DFT results

Formula & Symmetry & System & Functional & Remark & Result & measured \\
\hline
Mn$_6$InSnC$_2$ & P4/mmm & - & LDA & - & calculated band gap 0.0 eV & - \\
W4S5Se3 & Pm & +1% biaxial strain in the (001) plane, other dimensions held & GFN1-xTB (tight binding) & - & calculated band gap 1.2 eV & - \\
In$_2$BAs$_3$ & P3m1 & uniaxial strain ∥ [0001]: +1%, transverse dimensions constant & PBEsol & - & DOS within ~0.2 eV of E$_F$ 0.069 states/eV per atom; strain energy per atom 0.945 meV atom⁻¹; axial stress under uniaxial loading (tensile positive) 1.549 GPa & - \\
HfGeO$_4$ & Cmmm & (001)-plane biaxial strain: -1% & HSE06@PBE & - & calculated smallest direct gap 3.601 eV & - \\
ZrSi2O6 & C222 & - & PBE & - & cell volume per atom 17 A^3/atom & - \\
In$_3$Ga$_2$AlN$_6$ & P3m1 & - & GFN1-xTB (tight binding) & - & bulk modulus B 86 GPa & - \\
CaTi$_4$S$_8$ & R$\bar{3}$m & uniaxially strained by -1% along [11$\bar{2}$0] & PBE & - & DOS within ~0.4 eV of E$_F$ 0.456 states/eV per atom; strain energy per atom 0.845 meV atom⁻¹; axial stress under uniaxial loading (tensile positive) -1.177 GPa & - \\
Mo$_4$SSe$_7$ & P3m1 & (0001)-plane biaxial strain: -3.6% & GFN1-xTB (tight binding) & doubtful: it relaxed to a cell whose proportions differ from the given one's by over 8% & cell volume per atom 19 A^3/atom & - \\
Bi2Te3 & R-3m & - & WC & - & calculated smallest direct gap 0.190 eV & smallest direct gap 0.18 eV \\
beta-quartz SiO$_2$ & - & (10$\bar{1}$0)-plane biaxial strain: +2.4% & non-SCC DFTB (tight binding) & - & strain energy per atom 10.04 meV atom⁻¹; mean biaxial stress (tension positive) 5.136 GPa & - \\
Cd$_6$S$_3$Se$_2$Te & P3m1 & (0001)-plane biaxial strain: -0.75% & PBE & - & cell volume per atom 28 A^3/atom & - \\
L12 Pd$_3$Fe & Pm$\bar{3}$m & (001)-plane biaxial strain: +2.4% & PET-OMat-S (machine-learned potential) & - & cell volume per atom 15 A^3/atom & - \\
FeHf$_2$NbO$_8$ & Cmm2 & - & PBEsol & - & ΔH$_f$ -2.8 eV per atom & - \\
Zn3Pb2SiCl18 & - & sheet & r2SCAN & - & CBM depth below vacuum 6.2 eV & - \\
ZrC & P6$_3$mc & (0001)-plane biaxial strain: -3% & PBEsol & - & perpendicular strain ε$_⊥$ along the (0001) normal 4.659 % & - \\
Zr$_2$VIn$_2$ & P4/mbm & - & PBE & - & ΔH$_f$ 0.0 eV per atom & - \\
AgCrO2 & C2/m & +1.5% biaxial strain in the (010) plane & LDA & - & maximum site-projected spin moment 2.383 μ_B & - \\
CoNiSi4 & R-3m & -0.8% biaxial strain in the (11-20) plane & PBE & - & c 37.10 Å; crystal density 4.943 g cm⁻³; average nearest-neighbour interatomic distance 2.288 Å; shortest bond length from Si to its first coordination sphere 2.254 Å; largest Si–ligand distance in the first coordination shell 2.692 Å; perpendicular strain ε$_⊥$ along the (11$\bar{2}$0) normal 0.596 % & - \\
WMoTe$_4$ & Cm & (100)-plane biaxial strain: -1% & rev-vdW-DF2 & - & strain energy per atom 2.601 meV atom⁻¹; mean biaxial stress (tension positive) -1.501 GPa & - \\
SnSi$_7$C$_8$ & R3m & (0001)-plane biaxial strain: -1% & PBE & - & unit-cell edge length a 3.125 Å; c 62.36 Å; crystal density 3.887 g cm⁻³; average nearest-neighbour interatomic distance 1.900 Å; shortest bond length from Si to its first coordination sphere 1.851 Å; largest Si–ligand distance in the first coordination shell 1.912 Å & - \\
Ta$_4$WZrC$_6$ & P3m1 & - & PBEsol & - & DOS within ~0.4 eV of E$_F$ 0.322 states/eV per atom & - \\
HfTi2Nb2N5 & R3m & -2% uniaxial strain along [11-20] & SevenNet-0 (machine-learned potential) & - & strain energy per atom 2.380 meV atom⁻¹; axial stress under uniaxial loading (tensile positive) -3.541 GPa & - \\
TaSiAs & P4/nmm & - & PET-OMAD-S (machine-learned potential) & without LO-TO splitting & highest-frequency Γ mode without LO–TO splitting 418 1/cm & TaSiAs (P4/nmm): highest zone-centre phonon 420 cm⁻¹ (nanostructure, Raman) \\
NaTaSe$_3$ & R3c & - & PBEsol & - & crystal density 6.151 g cm⁻³; average nearest-neighbour interatomic distance 2.529 Å; unit-cell edge length a 6.957 Å; c 17.03 Å; average nearest-neighbor distance at the 2-coordinate Se site 2.561 Å & - \\
Al2O3 & R-3 & -4.5% biaxial strain in the (0001) plane, other dimensions held & mBJ & - & CBM effective mass 0.45 m_e & - \\
wurtzite AlSb & P6$_3$mc & - & MACE-MPA-0 (machine-learned potential) & - & lowest Γ-point phonon frequency excluding acoustic modes (imaginary reported as negative) 52.93 1/cm & - \\
MgY$_2$Te$_4$ & P$\bar{6}$m2 & (0001)-plane biaxial strain: -1% & PBE & - & lowest Γ-point phonon frequency excluding acoustic modes (imaginary reported as negative) 30.20 1/cm & - \\
RuCo & R$\bar{3}$m & - & r2SCAN & - & cell volume per atom 12 A^3/atom & - \\
Ga$_5$AlP$_4$As$_2$ & P3m1 & uniaxially strained by -1.6% along [11$\bar{2}$0] & WC & - & harmonic average of the effective mass of holes over crystal directions 0.163 m_e & - \\
RhNiCu & I4mm & (001)-plane biaxial strain: -1% & rSCAN & - & DOS within ~0.2 eV of E$_F$ 0.923 states/eV per atom; Fermi velocity averaged over the Fermi surface 3.641 10⁵ m/s; electron spin polarization in an energy window around E$_F$ -57.52 %; maximum site-projected spin moment 0.841 μ_B & - \\
BaSi$_6$N$_8$ & Imm2 & strained +1.8% in shear between [001] and [010] & HSE06@PBE & - & calculated smallest direct gap 5.003 eV & - \\
Sb$_2$SeTe$_2$ & C2/m & (001) biaxial strain, ε$_∥$ = +1.5%, ε$_⊥$ = 0 & PBEsol & - & strain energy per atom 3.030 meV atom⁻¹; mean biaxial stress (tension positive) 1.066 GPa & - \\